When a neutral W vacancy in WVS3Se in Imm2 (24-atom cell) is calculated with rVV10, the N(E) within ~0.4 eV of E_F is 0.406 states/eV per atom, the spin polarisation in the vicinity of the Fermi level is -11.90 %, the cell spin magnetic moment is 3.76 Bohr magnetons and the maximum atom-resolved spin moment is 0.875 Bohr magnetons.
When the neutral Ru vacancy (V_Ru) in RuI3 in P-31m, trigonal (supercell size: 24 atoms) is calculated with r2SCAN+D3(BJ) (remark: doubtful: the smearing may have much effect on the result), the cell spin magnetic moment is 7.523 Bohr magnetons.
When VTiTaC3 in P3m1 is calculated with TM, the N(E) within ~0.4 eV of E_F is 0.355 states/eV per atom.
We ran PBEsol on Sr2YTaO6 in I4/m, tetragonal and found that its average volume per atom is 14.0 Å^3/atom. As measured, Sr2YTaO6 (P21/c) has a volume of 14.04 Å³/atom (293 K, diffraction).
When a neutral Cu-on-Au antisite (Cu_Au) (11-fold site) in MnAu5Cu in P4/mmm, tetragonal (vs. pure elements, 28 atoms/cell) is calculated with PET-OMat-S (machine-learned potential), the defect formation enthalpy ΔH_f is 0.34 eV.
We ran PBEsol on a neutral Ga vacancy (site 1 of 4) in Ga2AlPAs2 in P3m1 (48-atom cell, from the pure elements) (remark: doubtful) and found that its defect formation enthalpy ΔH_f is 3.33 eV.
When Pd-site Ni (Ni_Pd) (site 3 of 4) in keithconnite (Pd20Te7) (substitution level 1/20) is calculated with HSE06, the energy of substitution is 0.84 eV.
We ran PBEsol+D3(BJ) on BiGaO3 in Pnma, orthorhombic and found that its calculated lowest direct band-gap energy E_dir is 3.147 eV.
We ran r2SCAN+rVV10 on Mn-site Pt (Pt_Mn) (11-fold site) in Mn2Ge in P6_3/mmc, hexagonal (substitution level 1/24) and found that its N(E) within ~0.4 eV of E_F is 0.538 states/eV per atom, its spin polarisation in the vicinity of the Fermi level is -27.89 %, its cell spin magnetic moment is 76.4 Bohr magnetons and its maximum atom-resolved spin moment is 3.660 Bohr magnetons.
We ran HSE06 on a neutral Pt-on-Ge antisite (Pt_Ge) (site 2 of 3) in Sr2Pt3InGe4 in P-4m2, tetragonal (supercell size: 30 atoms) and found that its N(E) within ~0.4 eV of E_F is 0.342 states/eV per atom.
When V2Mn3Al in P4/mmm, tetragonal is calculated with r2SCAN (remark: doubtful), the total magnetic moment per atom is 0.69 μ_B/atom.
When TiCo8 in I4/mmm, tetragonal is calculated with PBEsol, the N(E) within ~0.4 eV of E_F is 1.135 states/eV per atom, the spin polarisation in the vicinity of the Fermi level is -53.05 % and the maximum atom-resolved spin moment is 1.438 Bohr magnetons.
We ran r2SCAN on the (110) ZnGeN2 surface in I-42d, tetragonal (thickness t = 9.6 Å) and found that its surface energy γ is 1.94 J/m2.
We ran r2SCAN on Hf substituting for Ti in MgTi3N in R-3m (1 in 21) and found that its a-axis length is 5.940 Å, its length of lattice vector c is 7.260 Å, its mean dopant–neighbour distance over the 2 closest atoms is 2.196 Å and its per-atom volume change ΔV/V_0 is 1.039 %.
We ran HSEsol+SOC on the (001) CaLa2Zn surface in Immm, orthorhombic (thickness t = 12.3 Å) and found that its workfunction is 2.57 eV.
When YLu3S4Te2 in C2 is calculated with PBEsol (remark: doubtful: it relaxed to a cell whose proportions differ from the given one's by over 8%), the formation energy per atom is -1.81 eV/atom.